According to SOGGA11, CaAlPO [#186] has a lowest q = 0 optical phonon frequency ν_opt (minus sign if imaginary) of 87.61 1/cm.
At the SevenNet-0 (machine-learned potential) level, Li2TlRhO4 [#10] shows a formation energy of -1.2 eV atom⁻¹.
At the HISS level, Pd5PtGe3 [#38] shows a mean atomic volume of 15 Å3/atom.
According to PET-MAD-S 1.6 (machine-learned potential), Zr4CN3 [#166] (at 9 GPa) (remark: without LO-TO splitting) has a highest-frequency Γ mode without LO–TO splitting of 593 1/cm.
At the HSE06 hybrid DFT level, Zr2Co2Sn [#65] (remark: doubtful: it relaxed to a cell whose proportions differ from the given one's by over 8%) shows a calculated VBM–CBM gap of 0.0 eV.
According to optB88-vdW, Sn2Ge5Si [#160] has a formation energy of 0.1 eV atom⁻¹.
According to DFT (PBEsol), InGa2P2As [Cm] has a lowest q = 0 optical phonon frequency ν_opt (minus sign if imaginary) of 70.29 1/cm.
According to DFT (PBEsol), LiCdPTe4 [#82] has a mean atomic volume of 32 Å3/atom.
According to DFT (PBEsol), Na2LiTaO4 [#8] has a mean atomic volume of 11 Å3/atom.
According to DFT-LDA, Sr4CaCdO6 [#12] has an effective mass of electrons of 0.38 m_0.
At the r2SCAN meta-GGA level, TiCoSb [#129] (remark: without LO-TO splitting) shows a highest-frequency Γ mode without LO–TO splitting of 267 1/cm. Measurements on TiCoSb (half-Heusler, F-43m) find a highest zone-centre phonon of 264 cm⁻¹ (300 K, Raman spectroscopy).
At the BEEF-vdW level, La4IrZn3 [#123] shows a mean atomic volume of 26 Å3/atom.
According to r2SCAN+D3(BJ), C5P4 [#161] (at 1 GPa) has a mean atomic volume of 19 Å3/atom.
According to DFT (PBEsol), Zr2TiNb6 [Fmmm] (at 3 GPa) has a lowest q = 0 optical phonon frequency ν_opt (minus sign if imaginary) of 98.29 1/cm.
According to DFT (PBEsol), Cs2SiAsP [Ima2] has a static dielectric constant ε0 of 11.
At the PET-MAD-S 1.6 (machine-learned potential) level, BaB2SiS6 [#1] (remark: without LO-TO splitting) shows a highest-frequency Γ mode without LO–TO splitting of 686 1/cm.
According to PET-OMat-S+D3(BJ) (machine-learned potential), KCaCoH6 [#216] has a mean atomic volume of 11 Å3/atom.
According to PET-MAD-S 1.6 (machine-learned potential), BaCdBiF [P4/nmm] (remark: doubtful: the cell is unstable against strain in DFT) has an elastic modulus C44 of 19.79 GPa, a polycrystalline Poisson's ratio ν (Hill average) of 0.293, a longitudinal wave velocity of the polycrystalline aggregate of 2.814 km/s, a polycrystalline transverse sound velocity of 1.522 km/s and a Debye temperature from elastic constants of 168.7 K.
According to HISS+SOC, BaRu2GeP [#107] has a calculated VBM–CBM gap of 0.0 eV.
At the DFT (PBEsol) level, InCu2Sn4 [#166] (biaxially strained by +2% in the (11-20) plane, cell otherwise fixed) shows a mean density of states in a window of roughly ±0.2 eV centred on EF of 0.406 states/eV per atom, an E_strain of 7.241 meV per atom and an average in-plane stress (σxx + σyy)/2 (tensile > 0) of 2.461 GPa.
According to r2SCAN+SOC, Ti3Mo3Sb2 [R32] has a mean density of states in a window of roughly ±0.2 eV centred on EF of 0.532 states/eV per atom.
According to HSE06 hybrid DFT, Ta5NbC3 [#156] (remark: doubtful: it includes the strain energy of another functional's geometry) has a formation energy of -0.8 eV atom⁻¹.
According to DD-PBE0, InSbO3 [#160] (at 1.5 GPa) has a calculated VBM–CBM gap of 5.0 eV.
According to r2SCAN meta-GGA, KClF6 [#148] (remark: doubtful) has an effective mass of electrons of 3.11 m_0.
According to MACE-MPA-0 (machine-learned potential), BaRhAu2 [#166] (remark: without LO-TO splitting) has a highest-frequency Γ mode without LO–TO splitting of 170 1/cm.
According to N12-SX, MgZrSe2 [#194] has a calculated VBM–CBM gap of 0.7 eV.
At the HISS level, Mn2OsSi [F-43m] (remark: not the ground state) shows an elastic modulus C44 of 121.4 GPa, a maximum local spin moment of 4.236 μB, a polycrystalline Poisson's ratio ν (Hill average) of 0.334, a longitudinal wave velocity of the polycrystalline aggregate of 5.350 km/s, a polycrystalline transverse sound velocity of 2.673 km/s and a Debye temperature from elastic constants of 373.0 K.
At the GAM level, Zr2PdAu [#123] shows a mean atomic volume of 20 Å3/atom.
At the PET-OMAD-S (machine-learned potential) level, Al2PAs [P3m1] (-2.4% biaxial strain in the (0001) plane) shows a mean atomic volume of 21 Å3/atom.
At the HSE06 hybrid DFT level, TaMo8 [I4/mmm] (at 4.5 GPa) (remark: without LO-TO splitting) shows a highest-frequency Γ mode without LO–TO splitting of 301 1/cm.
According to GFN1-xTB (tight binding), BN [#187] (uniaxial strain ε = -1.5% along [1-100]) (remark: without LO-TO splitting) has a highest-frequency Γ mode without LO–TO splitting of 1298 1/cm. In the lab, unstrained BN (hexagonal layered (h-BN), P63/mmc) shows a highest zone-centre phonon of 1365 cm⁻¹ (powder, Raman spectroscopy).
According to HISS, MgSc2ZrO [P4/mmm] has a mean density of states in a window of roughly ±0.2 eV centred on EF of 0.545 states/eV per atom.